Computed values

[PBEsol] MnMoS3 (P21/m), using the TiMoS3 cell parameters: net spin moment = 0.50 μB/atom
[rVV10] VNbS4 (P-6m2), -2.4% equibiaxial strain in (0001): net spin moment = 0.17 μB/atom
[PBEsol] MnRh6Co (P-6m2): net spin moment = 0.06 μB/atom
[PBE+U] Sc2BiCoO6 (Cc): net spin moment = 0.00 μB/atom
[LDA] CdMnTe2 (P-3m1), -2% strain applied along the [0001] axis: net spin moment = 1.05 μB/atom
[LDA (VWN)] HgCr2S4 (Fd-3m): net spin moment = 0.85 μB/atom [lab value: saturation moment per atom 0.764 μB (spinel)]
[revTPSS] Mn2AgZn (P4/mmm) (remark: not the ground state): net spin moment = 1.81 μB/atom
[PBE] Mn3Rh3Sn2 (P4mm): net spin moment = 1.21 μB/atom
[PBE+U] LiEuBi (Pnma): net spin moment = 0.00 μB/atom
[PBE+U] EuNb6Sn4Ge (R-3m): net spin moment = 0.58 μB/atom
[PBEsol] Ta3FeS6 (P6322), -1.5% strain applied along the [0001] axis: net spin moment = 0.05 μB/atom
[PBE+U] EuNiGe (P21/c): net spin moment = 2.34 μB/atom
[PBE] calcite-type VBO3 (R-3c), (0001)-layered antiferromagnetic order: net spin moment = 0.00 μB/atom [lab value: VBO3 (R-3c): net moment 0.362 μB/atom (from static magnetisation)]
[PBE] Mn (Im-3m): net spin moment = 0.63 μB/atom
[PBE] BaTi2HfO6 (R32), at 6 GPa: net spin moment = 0.16 μB/atom
[PBEsol] CoFe2O4 (Fd-3m), -3% biaxial strain in the (001) plane, other dimensions held: net spin moment = 0.71 μB/atom [lab value: unstrained CoFe2O4 (spinel, Fd-3m): saturation moment per atom 0.529 μB (0 K)]